First-principles data

Within r2SCAN, tetragonal WZnCa2O6 (I4/m, #87) (at the lattice parameters of Sr2ZnWO6) is found to have a threshold energy for strong absorption (10 per micrometer) of 3.718 eV, a reflectance at 589 nm of 15.69 %, an index of refraction at 589 nm of 2.312, an imaginary part of the refractive index at 589 nm of 0.000, an index of refraction at 193 nm of 1.928 and an imaginary part of the refractive index at 193 nm of 0.609.

Within r2SCAN, orthorhombic BeSrSi (Pnma, #62) is found to have a DOS within ~0.4 eV of EF of 0.195 states/eV per atom.

tetragonal GaNi8 (I4/mmm, #139) was studied in r2SCAN+rVV10, where its DOS within ~0.2 eV of EF equals 0.996 states/eV per atom, its spin polarisation near the Fermi level equals -62.54 % and its highest spin magnetic moment among all atomic sites equals 0.605 μB.

Within rVV10, orthorhombic PbH3BrClF (Pnma, #62) is found to have a CBM effective mass of 1.28 m_0.

Within PET-OMAD-S (machine-learned potential), tetragonal Ga4Pb4GeS12 (P-421c, #114) (ε_biax = +3.6% in the (001) plane, all other strains zero) is found to have a lowest optical-branch frequency at the BZ center (negative for an imaginary mode) of 21.88 cm^-1.

tetragonal InTi2Si (P4/mmm, #123) was studied in TPSS, where its mean atomic volume equals 16.4 Å3/atom.

Within HSE06, orthorhombic NiPtFe3Mn (Pmm2, #25) (pressurized to 2.5 GPa) is found to have a magnetic moment per atom of 2.41 μB per atom.

Within LDA, trigonal Cd3BeMg2Se6 (P3m1, #156) is found to have a harmonic mean of the directional hole effective masses of 0.289 m_0.

cubic In6Sr4O12S (I-43m, #217) was studied in SevenNet-l3i5 (machine-learned potential), where its bulk modulus B equals 55 GPa.

Within PBEsol, hexagonal BiNaKRb (P63mc, #186) is found to have a formation energy of -0.39 eV per atom.

Within PET-OMat-S (machine-learned potential), orthorhombic Ru2GdGeC (Cmcm, #63) (remark: without LO-TO splitting) is found to have a top zone-centre optical mode of 880 cm^-1.

Within r2SCAN, alpha-SrSiO3 (under biaxial strain of -1% in the (010) plane) is found to have a unit-cell edge length a of 12.23 Å, a b-axis length of 7.228 Å, a cell parameter along the c axis of 10.80 Å, a mass per unit volume of 3.673 g/cm³, a mean NN distance of 1.780 Å and a d_min(Si–first shell) of 1.591 Å. In the lab, SrSiO3 (C2/c) shows a = 12.305, b = 7.129, c = 10.861 Å (single crystal, single-crystal diffraction, on the paper's own axes). In the lab, unstrained SrSiO3 (monoclinic, C2/c) shows a density of 3.65 g/cm³.